Computed values

HSE06@PBE predicts that cubic barium calcium tungsten oxide (on the lattice of Sr2CaWO6) has a calculated energy band gap of 4.68 eV. When unstrained Ba2CaWO6 (I4/m) is measured, the band gap is 3.6 eV (powder, diffuse reflectance). LAK gives VTa2Si6 [C222] a calculated energy band gap of 0.00 eV. DFT-r2SCAN gives SnP [I4mm] (-3% biaxial strain in the (001) plane) a calculated energy band gap of 0.00 eV. DFT-PBE predicts that a free-standing 2D crystal of NbTaS2Se2 has a calculated energy band gap of 0.00 eV.